{"formula": "monoclinic Y3Au2Al4", "sg": "C2/m", "xc": "r2SCAN meta-GGA", "calculated band gap with SOC [eV]": 0.00}
{"formula": "Na2LiRhCl6", "sg": "R3", "xc": "HSE06 hybrid DFT", "calculated direct band gap [eV]": 3.70, "calculated band gap with SOC [eV]": 3.66}
{"formula": "triclinic NaZnAsO4·2H2O", "sg": "P-1", "xc": "r2SCAN meta-GGA", "conduction-band effective mass [m_0]": 0.48}
{"formula": "cubic AgRh2S4", "sg": "Fd-3m", "xc": "r2SCAN meta-GGA", "remark": "metallic, and in good metals electrons carry most of the heat", "B/G": 6.24, "speed of longitudinal sound waves [km s⁻¹]": 4.78, "shear wave velocity [km s⁻¹]": 1.74, "Debye velocity [km s⁻¹]": 1.97, "T_Debye [K]": 223, "amorphous limit of the lattice thermal conductivity [W/mK]": 0.66}
{"formula": "KBeScTe3", "sg": "Cmcm", "xc": "r²SCAN+rVV10", "Be–Te nearest-neighbor distance [Å]": 2.46, "Sc–Te nearest-neighbor distance [Å]": 2.91, "K–Te nearest-neighbor distance [Å]": 3.51}
{"formula": "Rh2AgB", "sg": "R-3m", "xc": "r2SCAN meta-GGA", "400–700 nm absorption cross section per volume of a sphere in water in the small-particle limit [μm²/μm³]": 20, "700–1350 nm absorption cross section per volume of a sphere in water in the small-particle limit [μm²/μm³]": 5.1}
{"formula": "gamma-MnSe", "xc": "r2SCAN meta-GGA", "mean Mn spin magnetic moment including the spin polarization it induces [μB]": 4.82}
{"formula": "trigonal CuZnGaF6", "sg": "P-31c", "xc": "r2SCAN meta-GGA", "magnitude of the Zn quadrupole coupling constant [MHz]": 6.85, "highest Zn NQR frequency [MHz]": 2.05, "Ga-site Vzz [×10²¹ V/m²]": 1.62, "η of the EFG at Ga": 0.00, "magnitude of the Ga quadrupole coupling constant [MHz]": 6.70, "highest Ga NQR frequency [MHz]": 3.35}
{"formula": "Y3P2", "sg": "Pnma", "xc": "r2SCAN meta-GGA", "Y–P nearest-neighbor distance [Å]": 2.78}
{"formula": "orthorhombic FeNi3", "sg": "Cmmm", "xc": "r2SCAN meta-GGA", "mean atomic volume [Å^3/atom]": 10.9, "expt.": "FeNi3 (Pm-3m): volume = 11.14 Å³/atom (diffraction)"}
{"formula": "cubic HfFe4Zn", "sg": "F-43m", "xc": "r2SCAN meta-GGA", "magnetic moment [μB/atom]": 1.43}
{"formula": "rhombohedral CaZr3Rh4", "sg": "R-3m", "xc": "r2SCAN meta-GGA", "product of resistivity and electron mean free path along the least favourable axis [×10⁻¹⁶ Ω m²]": 14.3}
{"formula": "SrMnF4", "sg": "I41/a", "xc": "r²SCAN+U", "largest local spin moment inside an integration sphere [μB]": 4.17}
{"formula": "orthorhombic VPtB", "sg": "Cmcm", "xc": "r2SCAN meta-GGA", "mean Bader charge on vanadium atoms [e]": 1.34, "mean Bader charge on platinum atoms [e]": -0.62, "mean Bader charge on boron atoms [e]": -0.72}
{"formula": "orthorhombic HfTaB4", "sg": "Immm", "xc": "r2SCAN meta-GGA", "Hf-site Vzz [×10²¹ V/m²]": 10.1, "η of the EFG at Hf": 0.00, "magnitude of the Hf quadrupole coupling constant [MHz]": 827, "highest Hf NQR frequency [MHz]": 177, "Ta-site Vzz [×10²¹ V/m²]": 9.58, "η of the EFG at Ta": 0.19}
{"formula": "cubic VIrZn2", "sg": "F-43m", "xc": "r2SCAN meta-GGA", "formation energy per atom [eV/atom]": -0.30}